Simulation summary

In the lab, Ca3GeO (Pm-3m) at ambient pressure shows a volume of 21.14 Å³/atom (diffraction). According to MACE-MPA-0 (machine-learned potential), cubic inverse perovskite Ca$_{3}$GeO (at p = 2 GPa) has a cell volume per atom of 21 Å³/atom. At the PET-MAD-S 1.6 (machine-learned potential) level, HgMgZr (P4/nmm) (remark: doubtful: it relaxed to a cell whose proportions differ from the given one's by over 8%) shows a cell volume per atom of 21 Å³/atom. At the PET-MAD-S 1.6 (machine-learned potential) level, BiKO$_{6}$Zr$_{2}$ (R3) shows a cell volume per atom of 14 Å³/atom. According to SevenNet-0 (machine-learned potential), HfO$_{3}$Zn (R3c) has a cell volume per atom of 12 Å³/atom. As measured, unstrained NbPd3 (I4/mmm) has a volume of 15.01 Å³/atom (diffraction). At the PET-MAD-S 1.6 (machine-learned potential) level, D022 NbPd3 (I4/mmm) (+1.2% biaxial strain in the (001) plane) shows a cell volume per atom of 15 Å³/atom. Measurements on C12H4Br4O2 (P21/c) at ambient pressure find a volume of 14.55 Å³/atom (100 K, diffraction). According to HSE06+D3(BJ), C$_{12}$H$_{4}$Br$_{4}$O$_{2}$ (P2$_{1}$/c) (at p = 6 GPa) has a cell volume per atom of 12 Å³/atom. As measured, RuTa (P4/mmm) has a volume of 15.37 Å³/atom (diffraction). At the HSE06 level, RuTa (Cmcm) shows a cell volume per atom of 16 Å³/atom. At the GFN1-xTB (tight binding) level, AgCu$_{7}$ (Fm$\bar{3}$m) shows a cell volume per atom of 15 Å³/atom. At the r2SCAN+D3(BJ) level, GaAlNBi (Pmn21) (+3.6% biaxial strain in the (010) plane) shows a cell volume per atom of 21 Å³/atom. At the r²SCAN level, Ba$_{2}$MgO$_{6}$Se (Fm$\bar{3}$m) (+2.4% isotropic strain within the (001) plane) shows a cell volume per atom of 13 Å³/atom. At the HSE06 level, OSc$_{3}$ (P6$_{3}$/mcm) shows a cell volume per atom of 18 Å³/atom. At the TM level, CFe$_{2}$RuZn (P4/mmm) (at p = 15 GPa) shows a cell volume per atom of 11 Å³/atom.